DFT results

At the PET-OMAD-S+D3(BJ) (machine-learned potential) level, GeSnS3Se (space group P3m1) (remark: without LO-TO splitting) shows a top zone-centre optical mode of 368 cm-1.

At the rev-vdW-DF2 level, Mo2 S1 Se7 Ta2 (space group P3m1, no. 156) shows a formation enthalpy of -0.79 eV/atom.

According to PBEsol, nickel oxide (NiO) (space group R-3m, no. 166) (-2.4% biaxial strain parallel to (11-20)) has a maximum site-projected spin moment of 1.246 Bohr magnetons, an elastic strain energy of 10.29 meV/atom and a mean in-plane stress σ_∥ (positive = tensile) of -7.753 GPa. In the lab, unstrained NiO (rhombohedral, R-3m) shows an ordered moment of 2 μB (for Ni, neutron diffraction).

At the PBEsol level, Ca1 F6 Sr2 (space group Immm, no. 71) shows a formation enthalpy of -3.95 eV/atom.

According to PBE, Ba3 O9 Sn1 Ti2 (space group Cmmm, no. 65) (+2% biaxial strain parallel to (001), zero out-of-plane strain) (remark: doubtful) has an electron effective mass of 1.55 m₀.

According to vdW-DF2, Mo4 Ta1 Ti1 W2 (space group P4/mmm, no. 123) (+0.75% biaxial strain parallel to (001)) has a cell volume per atom of 17.2 Å3/atom.

According to r2SCAN, D022 tantalum trialuminide ([110] axis strained uniaxially by +2%) has a cell volume per atom of 15.9 Å3/atom. In the lab, unstrained TaAl3 (I4/mmm) shows a volume of 15.75 Å³/atom (293 K, diffraction).

According to rev-vdW-DF2, Se1 Te3 W2 (space group P3m1, no. 156) has a formation enthalpy of -0.08 eV/atom.

According to PBE, B3 In1 P4 (space group P-43m, no. 215) ([111] axis strained uniaxially by +1.6%) has a cell volume per atom of 15.1 Å3/atom.

According to PET-OMat-S (machine-learned potential), Pb2 Pd1 (space group I4/mcm, no. 140) (+4.5% biaxial strain parallel to (001)) has a cell volume per atom of 25.3 Å3/atom. Measurements on unstrained Pb2 Pd1 (I4/mcm) find a volume of 22.95 Å³/atom (diffraction).

According to PBEsol, Cd3 Se2 Te1 (space group Cmc2₁, no. 36) has a maximum first-shell bond length around cadmium of 2.800 angstrom.

At the PBE level, SmCo9Si4 (space group I4/mcm) shows a unit-cell edge length a of 7.718 angstrom and a unit-cell edge length c of 11.45 angstrom. Experiment gives it a = 7.777, c = 11.503 Å (polycrystal, 295 K, powder X-ray diffraction).

At the PBE level, gallium bismuthide (GaBi) (space group R-3m, no. 166) (remark: doubtful: it includes the strain energy of another functional's geometry) shows a formation enthalpy of 0.17 eV/atom.

According to PBE+D2, Ca1 I1 N1 Na2 (space group P4/mmm, no. 123) ([100] axis strained uniaxially by -3%) has an elastic strain energy of 4.092 meV/atom and a σ_uniaxial (tensile > 0) of -2.012 GPa.

According to MACE-MPA-0 (machine-learned potential), strontium oxide (SrO) (space group P4/nmm, no. 129) has a cell volume per atom of 18.5 Å3/atom. Experimentally, SrO (Fm-3m) has a volume of 17.01 Å³/atom (diffraction).

According to PBEsol, macedonite (lead titanate) has a cell volume per atom of 12.6 Å3/atom. As measured, it has a volume of 12.62 Å³/atom (298 K, diffraction).

According to PBEsol, Al2 Ga1 In2 P5 (space group R3m, no. 160) (under uniaxial strain of +3.6% in the [1-100] direction, other dimensions fixed) (remark: without LO-TO splitting) has a top zone-centre optical mode of 438 cm-1.

At the WC level, Ge1 Hg1 La2 O6 (space group P4/mmm, no. 123) shows a cell volume per atom of 13.6 Å3/atom.

According to PBEsol, C2 K2 Pd1 (space group P-3m1, no. 164) (-0.75% biaxial strain parallel to (10-10)) has a cell volume per atom of 23.3 Å3/atom.

According to PBE+D3(BJ), Janus SnSSe has a G_Hill of 21.23 GPa, a polycrystalline Young's modulus (Hill) of 52.95 GPa, an elastic constant C12 of 30.54 GPa, an elastic constant C13 of 15.45 GPa and an elastic constant C33 of 31.06 GPa.

According to PBEsol, K1 Nb1 O6 W1 (space group Imma, no. 74) has an electron effective mass of 0.77 m₀.

According to TPSS, O6 Sn1 Sr2 Ti1 (space group P4mm, no. 99) (+2.25% biaxial strain parallel to (001)) has a calculated band gap E_g of 3.10 eV.

At the GLLB-SC level, Hf1 O4 Zr1 (space group Cmmm, no. 65) shows a calculated band gap E_g of 6.59 eV.

At the PET-MAD-S 1.6 (machine-learned potential) level, As1 Cl1 Ga2 (space group Pmn2₁, no. 31) (+1% biaxial strain parallel to (001)) shows an elastic strain energy of 0.699 meV/atom and a mean in-plane stress σ_∥ (positive = tensile) of 0.401 GPa.